Calculated properties

In experiments on LiNbO3 (hexagonal, R3c), the formation enthalpy is -1365.2 kJ/mol (298 K). According to DFT-r2SCAN, paraelectric lithium metaniobate (R3̄c, No. 167) (remark: doubtful: it includes the strain energy of another functional's geometry) has an E_f of -2.7 eV atom⁻¹.

At the DFT-PBEsol level, Ba2CuO2Te (P4/mmm) shows an electronic DOS in a window of about ±0.2 eV centered on the Fermi energy of 0.401 states/eV per atom.

At the RPBE level, Cd3ZnS2Se2 (P3m1) shows a volume per atom of 27 Å3/atom.

At the PET-OMat-S (machine-learned potential) level, Zr2CrB2 (P4/mbm) (remark: not the ground state) shows an elastic stiffness c44 of 137.5 GPa, a Poisson's ratio (Voigt–Reuss–Hill average) of 0.230, an isotropic aggregate VP of 7.039 km/s, a transverse elastic wave velocity in the polycrystal of 4.171 km/s and a Debye temperature derived from elastic moduli of 583.1 K.

According to DFT-r2SCAN, the cesium molybdenum cadmium fluoride Cs₂MoCdF₆ (Fm3̄m, No. 225) (remark: doubtful; without LO-TO splitting) has an ω_max(Γ) of 476 cm^-1.

According to LAK, MgV2O6 (C2/m) has a hole conductivity effective mass (directional harmonic mean) of 3.289 m_0.

According to MACE-MPA-0 (machine-learned potential), ordered Na₀.₅Li₀.₅Ta₀.₅Nb₀.₅O₃ (R3, No. 146) has a volume per atom of 12 Å3/atom.

In the lab, MgSb2O6 (P42/mnm) shows a volume of 10.97 Å³/atom (diffraction). According to MACE-MPA-0 (machine-learned potential), byströmite (magnesium antimonate) has a volume per atom of 12 Å3/atom.

According to DFT-PBE, BiVSi2S2 (P4mm) (on the lattice of ScVSi2S2) has a mean NN distance of 2.460 angstrom and an average nearest-neighbor distance at the 9-coordinate Bi site of 2.848 angstrom.

At the DFT-PBEsol level, antiperovskite Ca3PbO (Pm-3m) (at 1 GPa) (remark: without LO-TO splitting) shows an ω_max(Γ) of 299 cm^-1.

According to PET-OMat-S (machine-learned potential), the Ti-Ta-Mo-Al compound Ti₂TaMoAl₁₂ (P4/mmm, No. 123) has a lowest zone-center optical phonon frequency (negative if imaginary) of 72.67 cm^-1.

At the PBE+D3(BJ) level, the gold indium bromide AuInBr₄ (C2/m, No. 12) shows an electron band mass of 0.33 m_0.

At the SCAN level, zinc indium selenide (Aem2, No. 39) (+1.2% (001) biaxial strain) shows an electron band mass of 0.13 m_0.

According to DFT-PBEsol, HfSi₃O₈ (C2/m, No. 12) has an average nearest-neighbor distance at the 6-coordinate Hf site of 2.032 angstrom.

According to rigid-ion Morse (force field), cubic barium zirconium oxide (Pm3̄m, No. 221) (+2.25% [001]/[110] shear strain) has a strain-induced change in total energy of 1.934 meV per atom and a shearing stress of 1.864 GPa.

Experimentally, CaMnO3 (orthorhombic perovskite, Pnma) has an ordered moment of 2.75 μB (for Mn). According to mBJ, cubic calcium manganese oxide has a maximum spin magnetic moment on a single atom of 2.453 μ_B.